1. KSbO3-type Bi3Ru3O11: r²SCAN V/N 11.9 Å^3/atom; vs experiment: volume 11.84 Å³/atom (diffraction)
2. intermetallic MgZr2Ag in P4/mmm: r²SCAN V/N 20.7 Å^3/atom
3. Mn5Al in P4/mmm: r²SCAN V/N 14.0 Å^3/atom
4. zinc nitride (Zn3N2) in Ia-3: r2SCANh V/N 11.4 Å^3/atom
5. Ca3N2 in R-3c: r²SCAN V/N 18.1 Å^3/atom
6. hafnium vanadium silicide (HfVSi) in I4/mmm: r²SCAN V/N 15.9 Å^3/atom
7. intermetallic Cu2Au5 in I4/mmm: r²SCAN V/N 15.8 Å^3/atom
8. intermetallic Co2Ni5 in C2/c: r²SCAN V/N 10.6 Å^3/atom
9. Sr3SiO in Pnma: r²SCAN V/N 25.6 Å^3/atom; vs experiment: volume 25.54 Å³/atom (diffraction)
10. Ba3(PSe4)(PO4) in P-1: r²SCAN V/N 23.1 Å^3/atom
11. dysprosium chromium sulfide (Dy3CrS6) in Pnnm: r²SCAN V/N 19.9 Å^3/atom
12. barium zirconium sulfide (Ba3Zr2S7) in I4/mmm: r2SCAN+rVV10 V/N 26.6 Å^3/atom; vs experiment: volume 26.55 Å³/atom (295 K, diffraction)